DFT results

crystal & symmetry & system & method & remark & V/N [Å3/atom] & lab value \\
\hline
cubic cesium lead chloride & - & - & PET-OMat-S (machine-learned potential) & - & 37.7 & volume = 35.22 Å³/atom (diffraction) \\
ordered In$_{0.5}$Al$_{0.5}$Sb & P$\bar{4}$m2 & - & PET-MAD-S 1.6+D3(BJ) (machine-learned potential) & - & 31.6 & - \\
Ni$_{3}$CoFe$_{2}$Mn$_{2}$ & P4mm & external pressure of 5 GPa & MEAM (force field) & - & 11.2 & - \\
Si$_{5}$C$_{3}$ & Cm & -0.8% (001) biaxial strain & DFT-r2SCAN & - & 12.5 & - \\
B1 barium sulfide & - & - & DFT-PBE & - & 33.4 & volume = 32.58 Å³/atom (diffraction) \\
Al$_{3}$InP$_{2}$As$_{2}$ & Pmm2 & - & DFT-PBE & - & 23.5 & - \\
GeSi$_{2}$O$_{6}$ & C2 & - & DFT-PBEsol & - & 13.0 & - \\
Mn$_{2}$Ca$_{2}$N & P4/mmm & - & PET-OMat-S (machine-learned potential) & - & 19.3 & - \\
CaBaNI & Pmm2 & external pressure of 1 GPa & DFT-PBE & - & 34.0 & - \\
HfZrC2 & P4/mmm & -0.5% uniaxial strain along [001] & DFT-PBE & - & 12.8 & - \\
AlInSc$_{2}$N$_{4}$ & R3m & +1% (0001) biaxial strain & PET-MAD-S 1.6 (machine-learned potential) & - & 11.0 & - \\
SnC$_{3}$ & P$\bar{4}$m2 & - & DFT-PBE & - & 10.4 & - \\
ScGa$_{2}$InN$_{4}$ & P3m1 & - & CHGNet 0.3.0 (machine-learned potential) & - & 13.5 & - \\
spinel zinc thiochromite & Fd$\bar{3}$m & -2.4% (001) biaxial strain & DFT-PBE & - & 17.6 & unstrained ZnCr2S4 (Fd-3m): volume = 17.72 Å³/atom (diffraction) \\
GaV$_{2}$O$_{4}$ & Fd$\bar{3}$m & - & PET-MAD-S 1.6 (machine-learned potential) & - & 10.0 & - \\
Ti6GaBSb & P-6 & at 8 GPa & DFT-r2SCAN & - & 15.1 & - \\
ZrPtGe2 & Pmn21 & +3.6% biaxial strain in the (010) plane & DFT-PBEsol & - & 17.9 & - \\
GaIn$_{3}$P$_{3}$Sb & Pmm2 & - & DFT-PBE & - & 27.4 & - \\
LiYSeTe & P3m1 & - & DFT-PBEsol & - & 25.1 & - \\
lithium scandium tetrafluoride (LiScF$_{4}$) & R$\bar{3}$m & - & DFT-PBE & - & 11.5 & - \\
cubic SrTiO3 & Pm-3m & +1.5% uniaxial strain along [111] & DFT (LDA) & - & 11.5 & unstrained SrTiO3 (Pm-3m): volume = 11.85 Å³/atom (diffraction) \\
MnP-type NiSi & Pnma & -3% biaxial strain in the (001) plane & DFT-PBE & - & 11.9 & unstrained NiSi (Pnma): volume = 12.15 Å³/atom (diffraction) \\
selenium (Se) & C2/m & - & PBE+D3(BJ) & - & 22.0 & Se (P21/c): volume = 28.47 Å³/atom (173 K, diffraction) \\
PbSrZrSnO6 & F-43m & - & SevenNet-0 (machine-learned potential) & - & 14.4 & - \\
Na2H2SbI & Pm & - & DFT-PBEsol & - & 22.4 & - \\
AgO2 & P42/mnm & - & CHGNet 0.3.0 (machine-learned potential) & doubtful: it relaxed to a cell whose proportions differ from the given one's by over 8% & 18.1 & - \\
ordered Ge$_{0.25}$Si$_{0.75}$ & Fmm2 & - & GFN1-xTB (tight binding) & - & 23.7 & - \\
Au$_{3}$Pd & C2/m & - & DFT-PBE & - & 17.2 & - \\
cubic potassium antimonide & Fm$\bar{3}$m & external pressure of 1 GPa & PET-OMAD-S (machine-learned potential) & - & 34.5 & K3Sb (Fm-3m) at ambient pressure: volume = 38.29 Å³/atom (diffraction) \\
ordered Sn$_{0.25}$Si$_{0.75}$ & Pmn2$_{1}$ & - & DFT-r2SCAN & - & 23.4 & - \\
In3Al4P3As4 & R3m & at 4.5 GPa & DFT-PBEsol & - & 22.6 & - \\
ScGaAl2N4 & P-42m & -0.8% biaxial strain in the (001) plane & DFT-PBE & - & 11.9 & - \\